Calculated properties

- TiSnTe4 (P2221, #17): r2SCAN formation energy -0.37 eV/atom
- CdZn3SeTe3 (R3m, #160), at 2 GPa: r2SCAN+D3(BJ) (remark: without LO-TO splitting) highest zone-center phonon 233 cm-1
- LaCoNiAs2 (I-4m2, #119), -3% uniaxial strain along [001], other dimensions held: MACE-MPA-0 (machine-learned potential) (remark: without LO-TO splitting) highest zone-center phonon 242 cm-1
- chalcopyrite CuInS2 (I-42d), at 3 GPa: r2SCAN lattice constant a 5.452 Å, lattice constant c 11.01 Å, density 4.922 g/cm³, mean distance to the nearest neighbour 2.325 Å, shortest distance from Cu to its first shell of neighbours 2.278 Å, longest distance from Cu to its first shell of neighbours 2.278 Å [experimental value: CuInS2 (chalcopyrite, I-42d) at ambient pressure: a = 5.528, c = 11.08 Å (298 K), density = 4.75 g/cm³]
- MgY2 (P4/mmm, #123): HSE06 density of states within about 0.2 eV of the Fermi level 1.040 states/eV per atom
- Sn2Hg2SeTe3 (R3m, #160): r2SCAN+rVV10+SOC density of states within about 0.2 eV of the Fermi level 0.371 states/eV per atom
- Rb2I2BrCl3 (R3m, #160): SG4 hole mass (harmonic mean over directions) 1.367 m_e, shear modulus (Hill average) 3.47 GPa, Young's modulus (Hill average) 9.13 GPa, highest zone-centre vibration of the computed cell 262.8 cm⁻¹, energy of mixing from RbIBr2 and RbICl2 in the R-3m structure 2.404 meV/atom, Poisson's ratio (Hill average) 0.315
- Ti3ZnAl3Si2 (P-62m, #189): TPSS (remark: doubtful: it includes the strain energy of another functional's geometry) formation energy -0.43 eV/atom
- TaMo2Si6 (C222, #21): MACE-MPA-0 (machine-learned potential) shear modulus (Hill average) 168.7 GPa, Young's modulus (Hill average) 417.4 GPa, Poisson's ratio (Hill average) 0.237, longitudinal speed of sound in a polycrystal 8.229 km/s, transverse speed of sound in a polycrystal 4.830 km/s, elastic Debye temperature 664.3 K
- Lu2C3N6 (R-3c): r2SCAN lattice constant a 6.269 Å, lattice constant c 29.46 Å, density 4.671 g/cm³, mean distance to the nearest neighbour 1.413 Å, shortest distance from N to its first shell of neighbours 1.221 Å, longest distance from N to its first shell of neighbours 1.221 Å [experimental value: a = 6.267, c = 29.367 Å (293 K, diffraction)]
- Ti3MoC3N (R3m, #160): rev-vdW-DF2 density of states within about 0.2 eV of the Fermi level 0.391 states/eV per atom
- ordered In0.5Al0.5Ge (P4/mmm, #123): PET-OMAD-S (machine-learned potential) (remark: doubtful: it relaxed to a cell whose proportions differ from the given one's by over 8%) lowest optical phonon at the zone centre (negative if imaginary) 33.57 cm⁻¹
- In3Al3P5As (Cm, #8), on the lattice of In3Al3P5Sb: PET-OMat-S (machine-learned potential) lowest optical phonon at the zone centre (negative if imaginary) 59.50 cm⁻¹
- SnO (Pca21, #29), at 6 GPa: r2SCAN+rVV10 longest distance from Sn to its first shell of neighbours 2.309 Å, change in volume -18.54 %
- ordered Hf0.5Zr0.5S2 (P-3m1, #164), +2.25% biaxial strain in the (0001) plane, other dimensions held: rev-vdW-DF2 energy relative to the unstrained cell 10.93 meV/atom, mean in-plane stress, positive in tension 3.379 GPa
- CoSnCl6 (R-3, #148): r2SCAN bulk modulus 33 GPa
- NbCo (P4/mmm): BEEF-vdW volume 14.2 Å³/atom
- PbSb2O6-type CaSb2O6, -1.5% biaxial strain in the (0001) plane: PBEsol (remark: doubtful) hole mass (harmonic mean over directions) 3.369 m_e
- CuSiO3 (Pmma): r2SCAN+D3(BJ) (remark: not the ground state) volume 11.2 Å³/atom [experimental value: CuSiO3 (R-3): volume = 15.50 Å³/atom (diffraction)]
- SnBiO2Cl (I4mm, #107): LDA formation energy -1.58 eV/atom
- MgCd2STe2 (Cm, #8): PBEsol shear modulus (Hill average) 14.26 GPa, Young's modulus (Hill average) 38.68 GPa, Poisson's ratio (Hill average) 0.357, longitudinal speed of sound in a polycrystal 3.614 km/s, transverse speed of sound in a polycrystal 1.706 km/s
- Y2Au2In (Cmmm, #65): LDA formation energy -0.82 eV/atom
- YSc2InN (P4/mmm, #123), +1.5% uniaxial strain along [110]: HSE06 (remark: without LO-TO splitting) highest zone-center phonon 480 cm-1
- ZrInAl2 (P4/mmm, #123): LDA formation energy -0.38 eV/atom
- Ca3SnTe4 (Pm-3m, #221): LDA (remark: doubtful: the cell and its end members may not have kept one structure) energy of mixing from SnTe and CaTe in the Fm-3m structure 21.57 meV/atom
- Nb3MoS5Se3 (P3m1, #156): r2SCAN density of states within about 0.4 eV of the Fermi level 0.535 states/eV per atom
- CaB2SnO6 (R-3c, #167): r2SCAN (remark: without LO-TO splitting) highest zone-center phonon 1254 cm-1
- CuCNSe (R3m, #160), on the lattice of CuCNS: DD-r2SCANH theoretical smallest direct gap 3.734 eV
- chalcopyrite ZnSiSb2, +1% biaxial strain in the (100) plane, other dimensions held: SevenNet-0+D3(BJ) (machine-learned potential) lowest optical phonon at the zone centre (negative if imaginary) 40.53 cm⁻¹
- MoIr2Al (P4/mmm, #123): r2SCAN+rVV10 theoretical band gap 0.00 eV
- MoO2Cl2 (Pmc21, #26): r2SCAN+rVV10 formation energy -1.64 eV/atom [experimental value: MoO2Cl2 (phase not stated): formation enthalpy = -720.1 kJ/mol]
- SnGe9Si2 (P3m1, #156): HSE06 (remark: doubtful: it includes the strain energy of another functional's geometry) formation energy 0.06 eV/atom